First-principles data

| crystal | space group | measured | method | remark | highest Γ-point phonon frequency [cm^-1] |
|---|---|---|---|---|---|
| RbCl | Pm-3m | RbCl (Fm-3m): highest zone-centre phonon = 118 cm⁻¹ (film, far-infrared transmission) | DFT (PBE) | without LO-TO splitting | 84 |